First-principles data

| Crystal | Space group | Case | Theory | Remark | Result | expt. |
|---|---|---|---|---|---|---|
| orthorhombic CoNi2CuAl4 | #47 | - | vdW-DF-C09 | - | density of states within about 0.2 eV of the Fermi level 0.479 states/eV per atom | - |
| LaYGaSn | Amm2 | on the lattice of LaYGaAl | r²SCAN | - | electron-phonon coupling constant λ 0.420; electrons' mean free path at 300 K 3.349 nm | - |
| rhombohedral Ru5Al2 | #166 | fixed Fe5Al2 cell | HSE06 | - | magnetic moment 0.30 μB/atom | - |
| rhombohedral PbAl4Sb4S | #160 | - | HSE06 | - | calculated smallest direct gap 1.374 eV | - |
| rhombohedral TaSe2 (tantalum diselenide) | #166 | ε_biax = +3% in the (0001) plane | HSE06+D3(BJ) | without LO-TO splitting | highest zone-center phonon 273 cm-1 | - |
| tetragonal Cu2InAlS4 | #121 | - | PBEsol | - | elastic constant C13 69.81 GPa; elastic constant C33 107.6 GPa; elastic constant C44 41.18 GPa; Poisson's ratio (Hill average) 0.337; longitudinal speed of sound in a polycrystal 5.409 km/s; transverse speed of sound in a polycrystal 2.682 km/s | - |
| trigonal Pb3SeTe2 | #164 | - | r²SCAN | - | volume 33.0 Å³/atom | - |
| W | Cccm | - | HISS | - | calculated band gap 0.00 eV | W (Im-3m): band gap = 0 eV (a metal, no gap) |
| La3C2 | P-3m1 | - | HSE06 | - | calculated band gap 0.00 eV | - |
| wurtzite zinc oxide | #186 | - | HSEsol | - | calculated smallest direct gap 2.368 eV | band gap = 3.4 eV (0 K) |
| monoclinic CoGeSi | #11 | - | PBEsol | - | density of states within about 0.2 eV of the Fermi level 0.304 states/eV per atom; shear modulus (Hill average) 76.17 GPa; Young's modulus (Hill average) 195.9 GPa; Drude plasma energy (mean over directions) 3.816 eV; resistivity times mean free path, ρλ (mean over directions) 17.65 10⁻¹⁶ Ω m²; Poisson's ratio (Hill average) 0.286 | - |
| MoWGe4 | Cmmm | at 9 GPa | PBEsol | - | lowest optical phonon at the zone centre (negative if imaginary) 129.3 cm⁻¹ | - |
| monoclinic Ti4As4Te3Se | #5 | - | PET-MAD-S 1.6 (machine-learned potential) | - | bulk modulus 76 GPa | - |
| orthorhombic CaPbZr2O6 | #44 | - | MS-B86bl | - | formation energy -2.78 eV/atom | - |
| L12 VIr3 | - | - | WC | - | density of states within about 0.4 eV of the Fermi level 0.673 states/eV per atom | - |
| tetragonal BeHg2Zn2Se5 | #119 | - | PET-OMAD-S (machine-learned potential) | - | bulk modulus 60 GPa | - |
| CsRb3C4N4 | Fmm2 | - | N12 | - | formation energy -0.25 eV/atom | - |
| trigonal In2Bi2Se5 | #164 | ε_biax = -4.5% in the (0001) plane | r²SCAN+D4 | - | calculated band gap 0.00 eV | - |
| tetragonal Ti3PdAg2 | #123 | - | r²SCAN+D3(BJ)-ATM | - | magnetic moment 0.50 μB/atom | - |
| monoclinic InSeI (indium selenoiodide) | #12 | - | BEEF-vdW | - | volume 41.0 Å³/atom | InSeI (I41/a): volume = 36.45 Å³/atom (diffraction) |
| cubic LiZrPtIn | #216 | - | PET-OMat-S (machine-learned potential) | - | volume 17.5 Å³/atom | - |
| rhombohedral La3N2 | #166 | - | rVV10 | - | lowest optical phonon at the zone centre (negative if imaginary) 58.59 cm⁻¹ | - |
| Ti4ZnCoN2 | Amm2 | -1.2% biaxial strain in the (010) plane | HSE06 | - | volume 11.6 Å³/atom | - |
| tetragonal CaNiPN | #129 | - | HSE06 | - | density of states within about 0.2 eV of the Fermi level 0.281 states/eV per atom; shear modulus (Hill average) 65.00 GPa; Young's modulus (Hill average) 167.0 GPa; elastic constant C11 206.2 GPa; elastic constant C12 79.04 GPa; elastic constant C13 80.16 GPa | - |